According to RPBE, the (101) face of In<sub>5</sub>Sn<sub>2</sub>Bi<sub>5</sub> (C2/m, monoclinic) has a surface energy of 0.2 J/m².
According to r2SCANh, CaMg8Cd3S12 (P1) has a calculated band gap of 3.8 eV.
At the DFT (r2SCAN) level, Cu<sub>2</sub>CdGeTe<sub>3</sub>S (Cm, monoclinic) shows a shear modulus of 24 GPa and a Young's modulus of 63 GPa.
According to r2SCAN+rVV10, MgZrIn<sub>2</sub> (I4/mmm, tetragonal) has a bulk modulus of 79 GPa.
According to DFT (r2SCAN), BaNi2Al3 (P6/mmm) has a shear modulus of 38 GPa and a Young's modulus of 100 GPa.
At the G₀W₀@r2SCAN level, BaSr(O<sub>2</sub>)<sub>2</sub> (C2/m, monoclinic) shows a calculated band gap by G0W0 of 5.77 eV.
At the r2SCAN+rVV10 level, Ga-I shows a volume of 19 Å³ per atom. In the lab, it shows a volume of 19.47 Å³/atom (diffraction).
At the DFT (r2SCAN) level, the (10-12) face of HfMo<sub>2</sub> (P6<sub>3</sub>/mmc, hexagonal) shows a surface energy of 3.0 J/m².
At the r2SCAN, against HSE06's band edges level, Na replacing Zn in orthorhombic perovskite ZnGeO<sub>3</sub> shows a defect's acceptor level, above the valence-band top of 0.73 eV and a defect's deepest level, from the nearer band edge of 0.73 eV.
According to DFT (r2SCAN), Hf2MnSi2 (P4/mbm) has a net moment of 0.5 μB per atom.
According to DFT (r2SCAN), the (103) face of CaPd<sub>2</sub>Ge<sub>2</sub> (I4/mmm, tetragonal) has an adsorption energy of H by r2SCAN of 0.03 eV, an adsorption energy of CO by r2SCAN of -0.781 eV and an adsorption energy of H less that of CO by r2SCAN of 0.81 eV.
According to r2SCANh, Mg<sub>8</sub>Zn<sub>8</sub>Si<sub>16</sub>SbAs<sub>31</sub> (P1, triclinic) has a calculated band gap of 1.9 eV.
According to DFT (r2SCAN), Cr<sub>2</sub>B (Fddd, orthorhombic) has a largest atomic moment of 1.16 μB, a magnetisation of 0.00 T, a size of the spin polarisation at Fermi level of 0.00 % and a lead of parallel spins over the best other order of -11 meV per magnetic atom.
According to DFT (r2SCAN), CaPbSnO<sub>3</sub> (Pnma, orthorhombic) (no spin) has a density of 6.06 g/cm³ and a cohesive energy of 4.65 eV/atom.
According to r2SCAN+rVV10, Cu5Au4Al (P-1) has a bulk modulus of 163 GPa.
According to DFT (r2SCAN), the (11-22) face of Zr<sub>2</sub>Ni<sub>3</sub>Si (P6<sub>3</sub>/mmc, hexagonal) (no spin) has a surface energy of 2.1 J/m².
According to DFT (r2SCAN), Sm<sub>2</sub>Ni<sub>2</sub>In (Cmmm, orthorhombic) has a density of 8.33 g/cm³, an energy above competing phases of -29 meV/atom and a states at Fermi level of 0.56 per eV per atom.
At the r2SCAN+rVV10 level, SrLa<sub>2</sub>O<sub>4</sub> (Fd-3m, cubic) shows a net moment of 0.0 μB per atom.
At the hybrid DFT (HSE06) level, Ag<sub>2</sub>MgSiSe<sub>4</sub> (I-42m, tetragonal) shows a calculated band gap of 1.8 eV.
According to r2SCAN, without spin-orbit coupling, at 300 K, delafossite CuGaO<sub>2</sub> has a density-of-states mass of the electrons of 0.51 mₑ and a density-of-states mass of the holes of 14.11 mₑ.
At the DFT (r2SCAN) level, the (110) surface of HfMoZn4 (F-43m) shows a surface energy of 2.0 J/m².
According to r2SCAN+rVV10, Ho5AsTe5 (C2/m) (remark: 4f levels left out) has a calculated band gap of 0.0 eV.
At the DFT (r2SCAN) level, the (0001) face of BiScS<sub>3</sub> (R3c, rhombohedral) shows a surface energy of 0.6 J/m².
At the r2SCAN+U level, Ca<sub>16</sub>Cr<sub>15</sub>TeO<sub>48</sub> (P-1, triclinic) shows a bulk modulus of 190 GPa.